Computed values

Task: estimate the r2SCAN+SOC result for tetragonal NbW(110) [P4/nmm] (film thickness 11.2 Å).
Answer: calculated band gap Eg 0.00 eV

Task: estimate the rev-vdW-DF2 result for a 2D sheet of monoclinic ordered Hf0.6Zr0.4Se2 [C2/m] (2L).
Answer: calculated band gap Eg 0.47 eV

Task: estimate the HSEsol+SOC result for cubic TiV2Mo(110) [F-43m] (film thickness 8.6 Å).
Answer: calculated band gap Eg 0.00 eV

Task: estimate the HSE06 result for monoclinic Ba4Ca2FeRuSe12 [C2/m].
Answer: calculated band gap Eg 1.21 eV

Q: What does DD-RSH-CAM give for monoclinic Tl2HfCl4IBr [Cm]?
A: The calculated band gap Eg is 4.51 eV.

Task: estimate the HSEsol result for the (100) surface of CaIrCoSi2 [I-4m2] (7.9 Å film).
Answer: calculated band gap Eg 0.00 eV

Task: estimate the HSE06+D3 result for AlGeTe3 [P-31m].
Answer: calculated band gap Eg 1.74 eV

Task: estimate the HSE06 result for orthorhombic InAl2As3 [Pmn2_1].
Answer: calculated band gap Eg 1.62 eV

Task: estimate the PBEsol result for monoclinic KZnScCl6 [C2].
Answer: calculated band gap Eg 3.67 eV

Q: What does BEEF-vdW give for monoclinic Ir2In5(001) [C2/c] (film thickness 11.4 Å)?
A: The calculated band gap Eg is 0.00 eV.

Task: estimate the HSE12s result for cubic Sc2Ir6B(111) [Fm-3m] (film thickness 18.4 Å).
Answer: calculated band gap Eg 0.00 eV

Task: estimate the HISS result for the (110) surface of Ca2PtAu [P21/m] (10.2 Å film).
Answer: calculated band gap Eg 0.00 eV

Q: What does HSE06 give for orthorhombic HgZn2S3 [Cmc2_1]?
A: The calculated band gap Eg is 1.83 eV.

Q: What does PBEsol give for tetragonal Mn3Ni(100) [I4/mmm] (film thickness 7.0 Å) (remark: doubtful)?
A: The calculated band gap Eg is 0.00 eV.

Task: estimate the HISS result for trigonal Ba2MgSn6(10-10) [P-3m1] (film thickness 6.0 Å).
Answer: calculated band gap Eg 0.00 eV

Q: What does HSE06 give for the (11-20) surface of GdAl2Si2 [P-3m1] (8.3 Å film)?
A: The calculated band gap Eg is 0.00 eV.

Q: What does HISS give for SrCa3Cu4 [P3m1]?
A: The calculated band gap Eg is 0.00 eV.

Task: estimate the LDA result for the (010) surface of BaMgF4 [Cmc21] (21.9 Å film).
Answer: calculated band gap Eg 6.42 eV
In experiments on bulk BaMgF4 (Cmc21), the optical gap is 9.5 eV (absorption onset from transmission and excitation spectra).

Q: What does LDA give for orthorhombic VW4Sn [Amm2]?
A: The calculated band gap Eg is 0.00 eV.

Task: estimate the PBEsol result for the (100) surface of Ag2In3 [C2/m] (13.5 Å film).
Answer: calculated band gap Eg 0.00 eV

Task: estimate the rev-vdW-DF2 result for tetragonal NiFe [I4_1/amd].
Answer: calculated band gap Eg 0.00 eV

Task: estimate the PBEsol result for the (11-20) surface of Nb4B2SnS [P-6m2] (8.2 Å film).
Answer: calculated band gap Eg 0.00 eV

Q: What does PBEsol give for tetragonal Fe2PtAl3(101) [P4/mmm] (film thickness 11.0 Å)?
A: The calculated band gap Eg is 0.00 eV.

Q: What does TM give for monoclinic Mg3CdZn2Te3S3 [Pm]?
A: The calculated band gap Eg is 1.09 eV.

Q: What does HISS+SOC give for monoclinic Pb2HgS3(010) [C2/m] (film thickness 14.8 Å)?
A: The calculated band gap Eg is 1.53 eV.

Q: What does HSE06 give for orthorhombic V2MoB4 [Immm]?
A: The calculated band gap Eg is 0.00 eV.

Task: estimate the PBEsol result for hexagonal ordered ScSe0.5S0.5 [P6_3/mmc].
Answer: calculated band gap Eg 0.00 eV

Q: What does HISS+SOC give for monoclinic Ba2Nb2O7(110) [C2/m] (film thickness 12.4 Å)?
A: The calculated band gap Eg is 6.28 eV.

Q: What does HSE06 give for tetragonal Hf3Mn2Fe(110) [P4/mmm] (film thickness 8.8 Å)?
A: The calculated band gap Eg is 0.00 eV.

Task: estimate the BLYP result for orthorhombic FeCoPd2AsP [I2_12_12_1].
Answer: calculated band gap Eg 0.00 eV

Q: What does HSE06 give for hexagonal TiTaAlN(11-20) [P-6m2] (film thickness 7.5 Å)?
A: The calculated band gap Eg is 0.00 eV.

Q: What does HSEsol give for Hf2CSe MAX phase(11-20) (film thickness 8.5 Å)?
A: The calculated band gap Eg is 0.00 eV.